Computed values

formula; space group; system; theory; remark; result; expt.
CoNiIr4; P4/mmm; -; MACE-MPA-0 (machine-learned potential); -; bulk modulus 305 GPa; -
WRh2Cu; I4/mmm; -; GGA-PBEsol; -; bulk modulus 287 GPa; -
LiSrAs; P6_3/mmc; -; WC; -; hole eff. mass (directional harmonic avg.) 0.202 m_e; -
ScZr4Mg; Cmmm; -; r²SCAN; doubtful: the cell is unstable against strain in DFT; "polycrystalline shear modulus in the Voigt-Reuss-Hill approximation 28.68 GPa; VRH-averaged elastic modulus E 75.30 GPa; Poisson's ratio (Hill) 0.313; longitudinal wave velocity of the polycrystalline aggregate 4.527 km/s; S-wave velocity of the polycrystalline material 2.363 km/s; θ_D^el 275.2 K"; -
Rh3Pd3Zn3InGa2; Cmm2; at 2 gigapascals; MACE-MPA-0 (machine-learned potential); -; atomic volume 14.6 Å³ per atom; -
CdCaTe2; P4/mmm; -; r2SCAN+SOC; -; ΔH_f -1.11 eV per atom; -
CrW3Si8; C222; -; r²SCAN; doubtful: the cell and its end members may not have kept one structure; formation energy referenced to the Fddd phases of CrSi2 and WSi2 14.47 meV/atom; -
Cs2LiYI6; Fm-3m; -; SevenNet-0 (machine-learned potential); without LO-TO splitting; top zone-centre optical mode 150 cm^-1; -
CuGaS2; P-4m2; using the CuGaSe2 cell parameters; B3PW91; -; calculated lowest direct band-gap energy E_dir 1.393 eV; unstrained CuGaS2 (chalcopyrite, I-42d): band gap = 2.43 eV (300 K)
Hg3S2Se; Cmc2_1; -; Stillinger-Weber (force field); -; "polycrystalline shear modulus in the Voigt-Reuss-Hill approximation 22.27 GPa; VRH-averaged elastic modulus E 59.71 GPa; Poisson's ratio (Hill) 0.340; longitudinal wave velocity of the polycrystalline aggregate 3.412 km/s; S-wave velocity of the polycrystalline material 1.679 km/s; θ_D^el 189.2 K"; -
Ti3Nb2Pd; P4/mmm; -; PET-MAD-S 1.6 (machine-learned potential); without LO-TO splitting; top zone-centre optical mode 273 cm^-1; -
CdPbP2; I-42d; -; r²SCAN; -; "polycrystalline shear modulus in the Voigt-Reuss-Hill approximation 26.36 GPa; VRH-averaged elastic modulus E 68.38 GPa; elastic stiffness coefficient c11 77.74 GPa; elastic stiffness coefficient c12 45.47 GPa; elastic stiffness coefficient c13 45.10 GPa; elastic stiffness coefficient c33 78.24 GPa"; -
Cs3RbN6Br2; P4; -; PET-OMat-S (machine-learned potential); -; ΔH_f -0.79 eV per atom; -
NbNi3; Pm-3m; -; PET-OMat-S (machine-learned potential); -; atomic volume 12.5 Å³ per atom; NbNi3 (Pmmn): volume = 12.32 Å³/atom (diffraction)
SnGeSeTe; P4mm; at 3 gigapascals; WC; -; atomic volume 26.1 Å³ per atom; -
LaCuO2; P63/mmc; +1% biaxial strain in the (0001) plane; PET-MAD-S 1.6 (machine-learned potential); -; "E_strained − E_unstrained 1.754 meV/atom; average in-plane stress (σ_xx + σ_yy)/2 (tensile > 0) 1.562 GPa"; -